Computed values

MgZnSbI (P3m1, #156) / DFT (PBEsol) / volume per atom: 34.0 Å^3/atom
Ba3Ru2O7 (I4/mmm, #139), +2% [001] uniaxial strain / DFT (PBEsol) / volume per atom: 14.0 Å^3/atom
Pb6S3SeTe2 (C2/m, #12), (100) plane strained biaxially by -0.5% / DFT (PBE) / volume per atom: 30.0 Å^3/atom
alpha-germanium nitride / DFT (LDA) / volume per atom: 12.3 Å^3/atom
selenium (P3121, #152), (0001) plane strained biaxially by +1% / PBE+D3(BJ) / volume per atom: 24.7 Å^3/atom; vs experiment: unstrained Se (P3221): volume = 27.10 Å³/atom (diffraction)
ordered In0.25Al0.75P0.5As0.5 (Pmm2, #25) / PET-OMat-S (machine-learned potential) / volume per atom: 23.4 Å^3/atom
ordered GeSe0.25Te0.75 (C2/m, #12), at a pressure of 4 GPa / PET-MAD-S 1.6 (machine-learned potential) / volume per atom: 23.9 Å^3/atom
zinc metasilicate (Ibam, #72) / SevenNet-0 (machine-learned potential) / volume per atom: 14.4 Å^3/atom; vs experiment: ZnSiO3 (C2/c): volume = 11.05 Å³/atom (diffraction)